Formula & Symmetry & Case & Functional & Remark & Result & measured \\
\hline
CuGaS$_{2}$ & No. 123 & +3% uniaxial strain along [001], other dimensions held & DFT (PBEsol) & - & avg. NN distance r$_{NN}$ 2.496 Å; distance from gallium to the closest atom in its first coordination shell 2.496 Å; maximum distance from Ga to its first-shell neighbors 2.529 Å & - \\
La2ScAlO6 & C2/m & on the lattice of La2LuAlO6 & r2SCAN+rVV10 & - & hole effective mass (harmonic mean over directions) 1.439 m0 & - \\
Cu$_{2}$ScGaO$_{4}$ & No. 164 & - & GW (G0W0@PBE) & - & theoretical E$_{g}$^dir 2.588 eV & - \\
α-GeTe & R3m & - & DFT (r2SCAN) & - & cell volume per atom 27.7 A^3/atom & GeTe (Fm-3m): volume 27.27 Å³/atom (diffraction) \\
Mg$_{2}$YPO$_{6}$ & No. 9 & - & DFT (PBE) & - & m$_{e}$* 0.45 m0 & - \\
ZrSn$_{2}$PtSe$_{8}$ & - & 2D slab, +0.75% biaxial strain in its plane & PBE0@PBE & - & theoretical band-gap energy 1.56 eV & - \\
SnZrTiS6 & - & sheet & DFT (PBEsol) & - & hole effective mass (harmonic mean over directions) 0.257 m0 & - \\
Ce2ZrO6 & Immm & +1% biaxial strain in the (100) plane & DFT (PBE) & - & cell volume per atom 12.9 A^3/atom & - \\
Co$_{2}$PtO$_{4}$ & No. 74 & - & DFT (PBEsol) & not the ground state & density of states N(E) averaged over approximately E$_{F}$ ± 0.4 eV 0.782 states/eV per atom; degree of spin polarisation around E$_{F}$ -60.66 %; largest local magnetic moment (spin contribution) 2.432 μB & - \\
CsMgF3 & Pm-3m & -3% uniaxial strain along [111] & DFT (PBEsol) & - & hole effective mass (harmonic mean over directions) 1.158 m0; strain-induced change in total energy 5.754 meV/atom; longitudinal stress in uniaxial tension (+) or compression (−) -3.908 GPa & - \\
TaMo3Se8 & P-6m2 & +1.6% biaxial strain in the (0001) plane & GFN1-xTB (tight binding) & - & cell volume per atom 20.4 A^3/atom & - \\
Hf$_{2}$Au & No. 139 & +0.75% biaxial strain in the (001) plane & PET-MAD-S 1.6 (machine-learned potential) & - & lowest optical phonon frequency at Γ (imaginary shown as negative) 84.92 1/cm & - \\
Al$_{2}$Se$_{2}$ClBr & No. 25 & -1.2% biaxial strain in the (001) plane & PBE+D3(BJ) & - & maximum distance from Al to its first-shell neighbors 2.566 Å; lattice strain Δd/d$_{0}$ of the (001) planes 0.894 % & - \\
SrIn2Ag & P4/mmm & +3% uniaxial strain along [100], other dimensions held & DFT (PBEsol) & doubtful & strain-induced change in total energy 4.783 meV/atom & - \\
Sc2O3 & R3m & +1% uniaxial strain along [1-100], other dimensions held & rigid-ion Morse (force field) & - & strain-induced change in total energy 1.150 meV/atom; longitudinal stress in uniaxial tension (+) or compression (−) 2.838 GPa & - \\
LaLuAl$_{2}$O$_{6}$ & No. 164 & +1.5% biaxial strain in the (11-20) plane & DFT (r2SCAN) & - & lattice strain Δd/d$_{0}$ of the (11$\bar{2}$0) planes -1.855 % & - \\
W$_{2}$Mo$_{2}$S$_{5}$Se$_{3}$ & No. 156 & +3.6% biaxial strain in the (0001) plane & PET-MAD-S 1.6+D3(BJ) (machine-learned potential) & - & lowest optical phonon frequency at Γ (imaginary shown as negative) 12.28 1/cm & - \\
Li2AgSn & F-43m & at 20 GPa & TPSS & - & density of states N(E) averaged over approximately E$_{F}$ ± 0.2 eV 0.210 states/eV per atom; Fermi velocity averaged over the Fermi surface 11.56 10⁵ m/s & - \\
IrNi$_{3}$Ge$_{2}$Si$_{2}$ & No. 6 & +3% biaxial strain in the (001) plane, other dimensions held & RPBE & - & density of states N(E) averaged over approximately E$_{F}$ ± 0.2 eV 0.313 states/eV per atom & - \\
Zn2SiO4 & I-42d & +3.6% uniaxial strain along [001], other dimensions held & DFT (PBE) & doubtful & hole effective mass (harmonic mean over directions) 4.164 m0 & - \\
AgIn & Pm-3m & on the lattice of AgCd & r2SCAN+D3(BJ) & - & theoretical band-gap energy 0.00 eV & - \\
Li4TiO4 & Cmcm & - & GLLB-SC & doubtful: the k-points may have missed a band edge, or a crossing of bands & m$_{e}$* 4.90 m0 & - \\
CuBiSe$_{2}$ & No. 156 & - & PBE+D3(BJ) & - & formation energy per atom -0.05 eV per atom & CuBiSe2 (phase not stated): formation enthalpy -105.9 kJ/mol (298 K, EMF) \\
Ga$_{5}$AlN$_{6}$ & No. 157 & +0.75% biaxial strain in the (0001) plane & HSE06@PBE & - & theoretical band-gap energy 3.24 eV & - \\
open-framework Si (Si24) & Cmcm & - & spline MEAM (force field) & - & lowest optical phonon frequency at Γ (imaginary shown as negative) 65.01 1/cm & - \\
Cu$_{3}$In$_{2}$AlO$_{6}$ & No. 12 & - & AM05 & - & cell volume per atom 12.6 A^3/atom & - \\
Al$_{2}$GaP$_{3}$ & No. 9 & - & revPBE & doubtful: it includes the strain energy of another functional's geometry & formation energy per atom -0.56 eV per atom & - \\
ZrMoN2 & P-6m2 & - & DFT (PBE) & - & density of states N(E) averaged over approximately E$_{F}$ ± 0.2 eV 0.404 states/eV per atom; Fermi velocity averaged over the Fermi surface 4.381 10⁵ m/s & - \\
CuPdNiZn & No. 216 & - & DFT (PBE) & - & cell volume per atom 13.0 A^3/atom & - \\
Sr$_{2}$ZrRuO$_{6}$ & No. 12 & +3% uniaxial strain along [100] & DFT (PBEsol) & - & magnetic moment per atom 0.20 μB/atom & - \\
orthorhombic MnNiGe & - & +2.4% uniaxial strain along [010] & DFT (PBE) & doubtful & longitudinal stress in uniaxial tension (+) or compression (−) 2.452 GPa & - \\
SnSb & No. 123 & - & DFT (PBE) & - & length of lattice vector a 4.385 Å; lattice constant c 9.272 Å; density 6.719 g/cm3; avg. NN distance r$_{NN}$ 3.089 Å & SnSb (B1, Fm-3m): density 6.94 g/cm³ \\